Benchmark for KAsO3 (Pbcn)

Volume. Calculations give 16.04 Å³/atom with DFT-r2SCAN. In the lab it is 15.79 Å³/atom (100 K, diffraction).